Simulation summary

LaNO3 (P-1) by the learned potential PET-MAD, at its own relaxed structure and not DFT's -> volume in a learned potential, at its own relaxed structure 13.45 Å³ per atom, formation energy in a learned potential, at its own relaxed structures -1.979 eV per atom, energy above rivals in a learned potential, at its own relaxed structures 94 meV per atom
La3TiO6 (Ia-3) by the learned potential PET-MAD, at its own relaxed structure and not DFT's -> volume in a learned potential, at its own relaxed structure 15.84 Å³ per atom, formation energy in a learned potential, at its own relaxed structures -3.428 eV per atom, energy above rivals in a learned potential, at its own relaxed structures 175 meV per atom
MgFeCu2 (P1) by the learned potential PET-OMATPES, at its own relaxed structure and not DFT's -> volume in a learned potential, at its own relaxed structure 13.46 Å³ per atom, formation energy in a learned potential, at its own relaxed structures -0.026 eV per atom, energy above rivals in a learned potential, at its own relaxed structures 77 meV per atom
Ti5As3 (P4/mmm) by the learned potential PET-MAD, at its own relaxed structure and not DFT's -> volume in a learned potential, at its own relaxed structure 16.50 Å³ per atom, formation energy in a learned potential, at its own relaxed structures -0.928 eV per atom, energy above rivals in a learned potential, at its own relaxed structures 109 meV per atom
HfTe (P4/nmm) by the learned potential PET-MAD, at its own relaxed structure and not DFT's -> volume in a learned potential, at its own relaxed structure 25.91 Å³ per atom, formation energy in a learned potential, at its own relaxed structures -0.854 eV per atom, energy above rivals in a learned potential, at its own relaxed structures -40 meV per atom
V2P3 (P63/mmc) by the learned potential PET-OMATPES, at its own relaxed structure and not DFT's -> volume in a learned potential, at its own relaxed structure 14.52 Å³ per atom, formation energy in a learned potential, at its own relaxed structures -0.637 eV per atom, energy above rivals in a learned potential, at its own relaxed structures 93 meV per atom
tantalum dioxide (P21/c) by the learned potential PET-MAD, at its own relaxed structure and not DFT's -> volume in a learned potential, at its own relaxed structure 11.57 Å³ per atom, formation energy in a learned potential, at its own relaxed structures -2.836 eV per atom, energy above rivals in a learned potential, at its own relaxed structures 52 meV per atom [experiment: TaO2 (I41/a): volume 11.31 Å³/atom (diffraction)]
Zn3B4Sb5 (Pm) by the learned potential PET-MAD, at its own relaxed structure and not DFT's -> volume in a learned potential, at its own relaxed structure 19.77 Å³ per atom, formation energy in a learned potential, at its own relaxed structures 0.048 eV per atom, energy above rivals in a learned potential, at its own relaxed structures 111 meV per atom
boron monoselenide (C2/m) by the learned potential PET-MAD, at its own relaxed structure and not DFT's -> volume in a learned potential, at its own relaxed structure 17.37 Å³ per atom, formation energy in a learned potential, at its own relaxed structures -0.232 eV per atom, energy above rivals in a learned potential, at its own relaxed structures -19 meV per atom
V2WO7 (P21) by the learned potential PET-OMATPES, at its own relaxed structure and not DFT's -> volume in a learned potential, at its own relaxed structure 10.69 Å³ per atom, formation energy in a learned potential, at its own relaxed structures -2.431 eV per atom, energy above rivals in a learned potential, at its own relaxed structures 20 meV per atom
Mn3Al5 (I4/mmm) by the learned potential PET-OMATPES, at its own relaxed structure and not DFT's -> volume in a learned potential, at its own relaxed structure 14.00 Å³ per atom, formation energy in a learned potential, at its own relaxed structures -0.316 eV per atom, energy above rivals in a learned potential, at its own relaxed structures -7 meV per atom
orthorhombic ε-gallium(III) oxide by the learned potential PET-MAD, at its own relaxed structure and not DFT's -> volume in a learned potential, at its own relaxed structure 10.16 Å³ per atom, formation energy in a learned potential, at its own relaxed structures -2.076 eV per atom, energy above rivals in a learned potential, at its own relaxed structures 16 meV per atom [experiment: Ga2O3 (C2/m): volume 10.44 Å³/atom (273 K, diffraction), formation enthalpy -1080 kJ/mol, or -2.24 eV/atom (298 K)]
GaTa3N6 (Cm) by the learned potential PET-MAD, at its own relaxed structure and not DFT's -> volume in a learned potential, at its own relaxed structure 12.31 Å³ per atom, formation energy in a learned potential, at its own relaxed structures -0.956 eV per atom, energy above rivals in a learned potential, at its own relaxed structures 189 meV per atom
Pt3P2 (Cm) by the learned potential PET-MAD, at its own relaxed structure and not DFT's -> volume in a learned potential, at its own relaxed structure 16.90 Å³ per atom, formation energy in a learned potential, at its own relaxed structures -0.294 eV per atom, energy above rivals in a learned potential, at its own relaxed structures 247 meV per atom
Ag2Sr2O3 (P21/c) by the learned potential PET-MAD, at its own relaxed structure and not DFT's -> volume in a learned potential, at its own relaxed structure 16.48 Å³ per atom, formation energy in a learned potential, at its own relaxed structures -1.701 eV per atom, energy above rivals in a learned potential, at its own relaxed structures 118 meV per atom
GaSi3 (P-1) by the learned potential PET-MAD, at its own relaxed structure and not DFT's -> volume in a learned potential, at its own relaxed structure 19.78 Å³ per atom, formation energy in a learned potential, at its own relaxed structures 0.041 eV per atom, energy above rivals in a learned potential, at its own relaxed structures 41 meV per atom
PtTaTe4 (Pm) by the learned potential PET-MAD, at its own relaxed structure and not DFT's -> volume in a learned potential, at its own relaxed structure 29.00 Å³ per atom, formation energy in a learned potential, at its own relaxed structures -0.387 eV per atom, energy above rivals in a learned potential, at its own relaxed structures 57 meV per atom
FeGa (Fd-3m) by the learned potential PET-OMATPES, at its own relaxed structure and not DFT's -> volume in a learned potential, at its own relaxed structure 12.93 Å³ per atom, formation energy in a learned potential, at its own relaxed structures 0.070 eV per atom, energy above rivals in a learned potential, at its own relaxed structures 191 meV per atom [experiment: FeGa (R-3m): volume 13.33 Å³/atom (diffraction)]
strontium scandate (Amm2) by the learned potential PET-MAD, at its own relaxed structure and not DFT's -> volume in a learned potential, at its own relaxed structure 13.91 Å³ per atom, formation energy in a learned potential, at its own relaxed structures -3.552 eV per atom, energy above rivals in a learned potential, at its own relaxed structures 115 meV per atom
BiSc2O5 (P1) by the learned potential PET-MAD, at its own relaxed structure and not DFT's -> volume in a learned potential, at its own relaxed structure 12.90 Å³ per atom, formation energy in a learned potential, at its own relaxed structures -2.755 eV per atom, energy above rivals in a learned potential, at its own relaxed structures 79 meV per atom
CaAgBi2 (P4/nmm) by the learned potential PET-MAD, at its own relaxed structure and not DFT's -> volume in a learned potential, at its own relaxed structure 27.07 Å³ per atom, formation energy in a learned potential, at its own relaxed structures -0.456 eV per atom, energy above rivals in a learned potential, at its own relaxed structures 32 meV per atom
SrCu3O3 (P1) by the learned potential PET-MAD, at its own relaxed structure and not DFT's -> volume in a learned potential, at its own relaxed structure 14.10 Å³ per atom, formation energy in a learned potential, at its own relaxed structures -1.234 eV per atom, energy above rivals in a learned potential, at its own relaxed structures 83 meV per atom
Na2Pb (Cmcm) by the learned potential PET-MAD, at its own relaxed structure and not DFT's -> volume in a learned potential, at its own relaxed structure 27.90 Å³ per atom, formation energy in a learned potential, at its own relaxed structures -0.262 eV per atom, energy above rivals in a learned potential, at its own relaxed structures -13 meV per atom
CeScH6 (Pmma) by the learned potential PET-OMATPES, at its own relaxed structure and not DFT's -> volume in a learned potential, at its own relaxed structure 9.28 Å³ per atom, formation energy in a learned potential, at its own relaxed structures -0.568 eV per atom, energy above rivals in a learned potential, at its own relaxed structures 48 meV per atom
P3N4 (C2/m) by the learned potential PET-MAD, at its own relaxed structure and not DFT's -> volume in a learned potential, at its own relaxed structure 11.54 Å³ per atom, formation energy in a learned potential, at its own relaxed structures -0.239 eV per atom, energy above rivals in a learned potential, at its own relaxed structures 132 meV per atom
Ba2CaO3 (Pnma) by the learned potential PET-MAD, at its own relaxed structure and not DFT's -> volume in a learned potential, at its own relaxed structure 20.12 Å³ per atom, formation energy in a learned potential, at its own relaxed structures -2.769 eV per atom, energy above rivals in a learned potential, at its own relaxed structures 164 meV per atom
Zr2Ta3Zn2 (Cmmm) by the learned potential PET-MAD, at its own relaxed structure and not DFT's -> volume in a learned potential, at its own relaxed structure 18.23 Å³ per atom, formation energy in a learned potential, at its own relaxed structures -0.082 eV per atom, energy above rivals in a learned potential, at its own relaxed structures 111 meV per atom
InSi3N5 (P21/m) by the learned potential PET-MAD, at its own relaxed structure and not DFT's -> volume in a learned potential, at its own relaxed structure 11.88 Å³ per atom, formation energy in a learned potential, at its own relaxed structures -0.853 eV per atom, energy above rivals in a learned potential, at its own relaxed structures 156 meV per atom
Ba2Sr2BeO5 (C2/m) by the learned potential PET-MAD, at its own relaxed structure and not DFT's -> volume in a learned potential, at its own relaxed structure 16.38 Å³ per atom, formation energy in a learned potential, at its own relaxed structures -2.892 eV per atom, energy above rivals in a learned potential, at its own relaxed structures 52 meV per atom
scandium bismuthide (P63/mmc) by the learned potential PET-MAD, at its own relaxed structure and not DFT's -> volume in a learned potential, at its own relaxed structure 27.92 Å³ per atom, formation energy in a learned potential, at its own relaxed structures -0.836 eV per atom, energy above rivals in a learned potential, at its own relaxed structures 23 meV per atom
LaYSi2 (Cmcm) by the learned potential PET-MAD, at its own relaxed structure and not DFT's -> volume in a learned potential, at its own relaxed structure 23.75 Å³ per atom, formation energy in a learned potential, at its own relaxed structures -0.821 eV per atom, energy above rivals in a learned potential, at its own relaxed structures 43 meV per atom
cobalt monogermanide (P63mc) by the learned potential PET-OMATPES, at its own relaxed structure and not DFT's -> volume in a learned potential, at its own relaxed structure 12.93 Å³ per atom, formation energy in a learned potential, at its own relaxed structures 0.030 eV per atom, energy above rivals in a learned potential, at its own relaxed structures 135 meV per atom